Calculated properties

B1 HfN, under an applied pressure of 6 GPa; GGA-PBEsol; DOS within ~0.2 eV of E_F 0.293 states/eV per atom; Fermi velocity averaged over the Fermi surface 11.24 10⁵ m/s; directionally averaged bare plasma frequency 9.488 eV; directionally averaged resistivity–mean free path product 6.404 10⁻¹⁶ Ω m² [measured: HfN (Fm-3m): plasma energy = 7.3 eV (film, 295 K, Drude-Lorentz fit to published optical spectra)]
orthorhombic tridymite (SiO2) (C2221); GLLB-SC; CBM effective mass 0.59 m_e [measured: SiO2 (amorphous): electron mass = 0.5 m_e (film, tunnelling effective mass, thermally grown thin oxide, Fowler-Nordheim tunnelling)]
GaScBa2O4F2 (I4/mmm, no. 139); CHGNet 0.3.0 (machine-learned potential); volume per atom 14.2 A^3/atom
CdS (P63mc, no. 186); GGA-PBE (remark: without LO-TO splitting); ω_max(Γ) 281 cm⁻¹ [measured: CdS (F-43m): highest zone-centre phonon = 246 cm⁻¹ (film, 4.1 nm, 100 K, in situ resonant Raman)]
TaCuS3 (Pnma, no. 62), under uniaxial strain of -2.25% in the [001] direction; GGA-PBEsol; a-axis length 9.482 angstrom; lattice constant b 3.472 angstrom; c-axis lattice parameter 11.43 angstrom; theoretical density 6.016 g/cm³; mean nearest-neighbour distance 2.263 angstrom; minimum first-shell distance around S 2.247 angstrom [measured: TaCuS3 (Pnma): a = 9.49, b = 3.53, c = 11.82 Å (diffraction, on the paper's own axes)]
InTaScC (P-3m1, no. 164), P3m1 ordering, 0% unlike pairs; GGA-PBEsol; volume per atom 16.5 A^3/atom
PbSnZr2Ba4O12 (I4/mmm, no. 139), shear strain of +2.25% between the [110] and [001] directions; HSEsol; calculated direct band gap 2.647 eV
NdOBr (P4/nmm, no. 129); GGA-PBEsol (remark: not the ground state); a-axis length 3.976 angstrom; c-axis lattice parameter 7.415 angstrom; theoretical density 6.804 g/cm³; mean nearest-neighbour distance 2.594 angstrom [measured: a = 4.024 Å (powder X-ray diffraction)]
zinc-blende AlAs, -3% biaxial strain parallel to (001); GFN1-xTB (tight binding); volume per atom 21.1 A^3/atom [measured: unstrained AlAs (F-43m): volume = 22.67 Å³/atom (diffraction)]
pyrite-type GeO2, under an applied pressure of 3 GPa; GGA-PBEsol; a-axis length 4.693 angstrom; theoretical density 6.724 g/cm³; mean nearest-neighbour distance 1.918 angstrom; minimum first-shell distance around Ge 1.918 angstrom; largest Ge–ligand distance in the first coordination shell 1.918 angstrom; dilatation ΔV/V -1.128 % [measured: GeO2 (amorphous, vitreous) at ambient pressure: density = 3.637 g/cm³ (298 K)]
Hg4STe2Se (Pmm2, no. 25); PBE+D3; volume per atom 31.2 A^3/atom
SiPb (P63mc, no. 186), under an applied pressure of 2 GPa; LDA; volume per atom 27.6 A^3/atom
BiFeO3 (R3m); GGA-PBEsol; magnetic moment 0.61 μB per atom [measured: BiFeO3 (perovskite): saturation moment per atom = 0.01 μB (in a saturating field, 5 K, weak ferromagnetism of canted antiferromagnet, epitaxial film, SQUID magnetometry)]
KScSn2O6 (Amm2), at 4 GPa; LDA; calculated electronic band gap 1.86 eV
Al3NAs2 (I-4m2); SevenNet-l3i5 (machine-learned potential) (remark: doubtful: it relaxed to a cell whose proportions differ from the given one's by over 8%); single-crystal elastic constant C44 40.63 GPa; Poisson's ratio (Voigt–Reuss–Hill average) 0.333; Vickers hardness (empirical model) 4.673 GPa; longitudinal wave velocity of the polycrystalline aggregate 5.767 km/s; speed of sound (shear waves, polycrystal) 2.887 km/s; θ_D from elastic constants 366.2 K
Sn2Si4C5Ge (P3m1, no. 156); r2SCAN+rVV10; DOS within ~0.4 eV of E_F 0.144 states/eV per atom
ScSbSe2Te (R3m, no. 160); PET-MAD-S 1.6+D3(BJ) (machine-learned potential); volume per atom 27.2 A^3/atom
SnAu (P63mc), on the lattice of SnGe; WC (remark: doubtful); total DOS at the Fermi energy 0.591 states/eV per atom; Fermi velocity averaged over the Fermi surface 6.950 10⁵ m/s
TaTiNb2O8 (Pmmm, no. 47), with the lattice vectors of Nb2TiVO8; GGA-PBE; DOS within ~0.4 eV of E_F 0.512 states/eV per atom
Hf2ZrSe6 (P-3m1); PBE+D3(BJ); a-axis length 3.723 angstrom; c-axis lattice parameter 18.19 angstrom; theoretical density 7.010 g/cm³; mean nearest-neighbour distance 2.673 angstrom; minimum first-shell distance around Hf 2.668 angstrom; largest Hf–ligand distance in the first coordination shell 2.668 angstrom
Sn2Ag3Cu3 (P4mm, no. 99), -4.5% biaxial strain parallel to (001); r²SCAN; a-axis length 3.144 angstrom; c-axis lattice parameter 13.44 angstrom; theoretical density 9.396 g/cm³; mean nearest-neighbour distance 2.719 angstrom; minimum first-shell distance around Sn 2.794 angstrom; largest Sn–ligand distance in the first coordination shell 3.937 angstrom
NbRuO4 (Cmmm, no. 65); LAK; magnetic moment 0.20 μB per atom
TiRuO4 (P21/c), +1% biaxial strain in the (010) plane; GGA-PBE; magnetic moment 0.10 μB per atom
MoTiBa2O6 (Fm-3m, no. 225); vdW-DF2; volume per atom 14.1 A^3/atom
double perovskite InAgCs2F6; GGA-PBEsol; theoretical density 5.465 g/cm³; mean nearest-neighbour distance 2.345 angstrom; a-axis length 9.013 angstrom; average distance from the F site to its 2 nearest neighbors 2.253 angstrom
w-BN (P63mc); rev-vdW-DF2; energy relative to the P63/mmc phase 11.61 meV per atom
CuNi3 (Pm-3m), at 4 GPa; LDA (VWN); Fermi velocity averaged over the Fermi surface 2.454 10⁵ m/s; largest on-site spin moment 0.428 μ_B
SnBrI (P3m1, no. 156); LDA; volume per atom 34.3 A^3/atom
PbTiSr2O6 (Fm-3m, no. 225); r2SCAN0; calculated direct band gap 4.220 eV
Ru2Co3Au3 (P4mm); GGA-PBEsol; magnetic moment 0.91 μB per atom
TaW2B6 (P6/mmm); LDA (remark: doubtful: it includes the strain energy of another functional's geometry); E_form -0.32 eV atom⁻¹
Al2GaInP4 (P-42m, no. 111), under uniaxial strain of -3.6% in the [001] direction; HSE06@PBE; calculated direct band gap 2.260 eV